Simulation summary

| Compound | Symmetry | Case | experiment | Theory | Remark | Result |
|---|---|---|---|---|---|---|
| ZrSnPt3Se10 | No. 156 | - | - | r²SCAN+rVV10+SOC | - | ΔH_f -0.66 eV per atom |
| Ta2PtAl3 | No. 156 | - | - | r²SCAN-L | - | density of states within about 0.2 eV of the Fermi energy 0.718 states/eV per atom |
| BeSe | No. 129 | +1% uniaxial strain along [100], other dimensions held | unstrained BeSe (zincblende, F-43m): smallest direct gap = 5.5 eV (direct gap at zone centre) | LDA | - | calculated E_g^dir 2.359 eV |
| Sc2S3 | R-3 | - | - | r²SCAN+D3(BJ) | - | mean atomic volume 21.4 Å³/atom |
| CaY2Ru | No. 123 | - | - | r²SCAN | - | mean atomic volume 28.5 Å³/atom |
| Ru3Rh | No. 194 | - | - | PBEsol | - | density of states within about 0.2 eV of the Fermi energy 0.865 states/eV per atom |
| AcF2I | No. 164 | -1.6% uniaxial strain along [1-100] | - | rVV10 | - | total energy per atom referenced to zero strain 1.671 meV atom⁻¹; tension-positive uniaxial stress -1.395 GPa |
| Ta2Mo3 | No. 166 | - | - | HSE06 | - | ΔH_f -0.21 eV per atom |
| ordered AlP0.6As0.4 | No. 119 | - | - | LDA | - | harmonic average of the effective mass of holes over crystal directions 0.314 m₀ |
| MgGeN2 | R-3m | -1% biaxial strain in the (10-10) plane | MgGeN2 (Pna21): band gap = 4.28 eV (film, optical transmittance) | HSE06 | - | calculated energy band gap 3.82 eV |
| V4MgC2Sb | No. 187 | - | - | PBEsol | - | stiffness matrix element C33 219.0 GPa; stiffness matrix element C44 78.53 GPa; polycrystalline Poisson's ratio ν (Hill average) 0.231; longitudinal wave speed c_L in a polycrystal 6.199 km/s; transverse acoustic velocity v_T in polycrystalline form 3.666 km/s; θ_D^el 511.0 K |
| YSi2TaS8 | I-4m2 | - | - | PBEsol | - | stiffness matrix element C13 59.82 GPa; stiffness matrix element C33 221.1 GPa; stiffness matrix element C44 40.62 GPa; polycrystalline Poisson's ratio ν (Hill average) 0.313; longitudinal wave speed c_L in a polycrystal 5.932 km/s; transverse acoustic velocity v_T in polycrystalline form 3.095 km/s |
| NaCaAlH6 | No. 216 | - | - | r²SCAN | - | static ε_r 15.6 |
| ordered Cs0.5K0.5Br | No. 225 | - | - | PBEsol | - | calculated E_g^dir 4.236 eV |
| In4AsBi3 | No. 215 | - | - | r²SCAN | - | density ρ 6.726 g cm⁻³; average nearest-neighbor distance 2.785 Å; a-axis length 6.594 Å; mean bond length between the In site and its 4 nearest neighbours 2.857 Å |
| BeMg3Se4 | No. 121 | - | - | B3LYP+SOC | - | calculated E_g^dir 4.059 eV |
| Cu4Sn | No. 87 | +1.6% biaxial strain in the (001) plane | - | PBEsol | - | mean atomic volume 13.4 Å³/atom |
| CdSnS | No. 11 | - | - | PBEsol | doubtful: the cells may differ in a second way, such as a distortion that only some of them made, so their differences needn't come from the stated change | mean atomic volume 24.5 Å³/atom |
| GaSb3STe5 | No. 160 | at 4 GPa | - | HSE06 | - | density of states within about 0.2 eV of the Fermi energy 0.076 states/eV per atom |
| B3N2As | No. 156 | at 4 GPa | - | LAK | - | density of states within about 0.2 eV of the Fermi energy 0.057 states/eV per atom |
| TaW2N3 | P31m | - | - | PBEsol | - | mean atomic volume 12.0 Å³/atom |
| Ga2SeTe2 | No. 44 | +3% biaxial strain in the (001) plane | - | LDA | - | total energy per atom referenced to zero strain 9.680 meV atom⁻¹; average in-plane normal stress (+ tensile, − compressive) 1.833 GPa |
| Cs2BaCl4 | No. 139 | - | - | HSE06 | - | min. optical phonon freq. at Γ (imag. as negative) -37.31 cm^-1 |
| Si6CSn2Ge3 | No. 5 | +1.6% biaxial strain in the (001) plane, other dimensions held | - | PBEsol | - | min. optical phonon freq. at Γ (imag. as negative) 71.07 cm^-1 |
| Na2MgZrTe4 | No. 10 | - | - | WC | doubtful: the gap is so narrow that the bands may be crossed or inverted | calculated energy band gap 0.11 eV |
| ordered Hf0.5Zr0.5O2 | No. 65 | at 9 GPa | - | revM06 | - | calculated energy band gap 7.55 eV |
| Ga5N2As3 | No. 119 | - | - | r²SCAN+D3(BJ)-ATM | - | mean atomic volume 17.3 Å³/atom |
| Ba2SrPbTe4 | No. 10 | - | - | PET-MAD-S 1.6 (machine-learned potential) | - | mean atomic volume 39.7 Å³/atom |
| TaPd2 | Cmcm | +0.8% biaxial strain in the (001) plane | - | HSE06 | doubtful; without LO-TO splitting | ω_max(Γ) 220 cm^-1 |
| GaBiSbInO6 | No. 146 | at 2 GPa | - | r²SCAN | - | calculated energy band gap 3.42 eV |
| SrMg2P2O8 | No. 148 | - | - | PBEsol+D3(BJ) | - | ΔH_f -2.83 eV per atom |
| SnZrF6 | No. 148 | - | SnZrF6 (phase not stated): density = 4.21 g/cm³ (298 K) | r²SCAN | - | density ρ 3.127 g cm⁻³; average nearest-neighbor distance 2.065 Å; a-axis length 6.242 Å; c 15.29 Å; mean first-shell distance ⟨R⟩ for the F site 2.017 Å |